Simulation summary

TiSi (Cmmm), +3% biaxial strain in the (100) plane | DFT (PBE) | D(E) averaged from about 0.2 eV below to about 0.2 eV above EF 0.632 states/eV per atom | average in-plane stress (σxx + σyy)/2 (tensile > 0) 5.218 GPa
tetragonal Al2Nb (No. 139), pressurized to 9 GPa | r2SCAN meta-GGA | calculated band gap 0.00 eV
tetragonal magnesium ferrite (MgFe2O4) (No. 141) | PET-OMat-S (machine-learned potential) (remark: doubtful) | volume 11.1 A^3/atom; vs expt.: MgFe2O4 (P4122): volume 9.98 Å³/atom (diffraction)
anatase-type SnO2 (I41/amd), -1.2% biaxial strain in the (001) plane | DFT (PBEsol) | volume 13.7 A^3/atom; vs expt.: unstrained SnO2 (P42/mnm): volume 11.92 Å³/atom (diffraction)
La2GeBr2 (R-3m) | r2SCAN+rVV10 | calculated smallest direct gap 0.671 eV
8H-silicon carbide (No. 186), ε_biax = +1.6% in the (0001) plane | PBE+D3 | conduction-band effective mass 0.38 m0; vs expt.: unstrained SiC (α, wurtzite, P63mc): electron mass 0.6 m_e
GeBi2Te4, 2D sheet | DFT (PBEsol) | calculated band gap 0.93 eV
trigonal NiCoSe2 (No. 164), ε_biax = +2% in the (0001) plane | DFT (PBEsol) | εzz (z normal to the (0001) plane) -1.761 %
hexagonal GaInCd2O5 (No. 194), ε_biax = +0.8% in the (10-10) plane | MACE-MPA-0 (machine-learned potential) | volume 14.2 A^3/atom
h-magnesium oxide | DFT (PBEsol) | volume 11.1 A^3/atom; vs expt.: MgO (Fm-3m): volume 9.34 Å³/atom (296 K, diffraction)
tetragonal Nb2CaBaO6 (No. 123) | DFT (PBEsol) | mass per unit volume 5.823 g/cm3 | nearest-neighbor distance averaged over all atoms 2.167 Å | lattice constant a 4.032 Å | lattice parameter c 8.054 Å | average nearest-neighbor distance at the 12-coordinate Ba site 2.891 Å
orthorhombic ZrSnGe2Se8 (No. 25), pressurized to 2 GPa | PBE+D3(BJ) | lattice constant a 3.641 Å | unit-cell parameter b 5.268 Å | lattice parameter c 14.18 Å | mass per unit volume 6.026 g/cm3 | nearest-neighbor distance averaged over all atoms 2.586 Å | minimum distance from Se to its nearest neighbors 2.488 Å
GaAl2P3 (I-4m2), -2% biaxial strain in the (100) plane | DFT-LDA | calculated band gap 1.11 eV
Sc2YN3 (P-3m1) | PET-OMat-S (machine-learned potential) | Voigt–Reuss–Hill shear modulus 134.0 GPa | aggregate Young's modulus Y (VRH) 321.0 GPa | elastic stiffness constant C11 355.9 GPa | elastic stiffness constant C12 92.86 GPa | elastic stiffness constant C13 80.66 GPa | elastic stiffness constant C33 373.5 GPa
CrMoCN (Cm) | DFT (PBE) | volume 9.8 A^3/atom
Ta6C5 (C2/m) | WC | volume 11.9 A^3/atom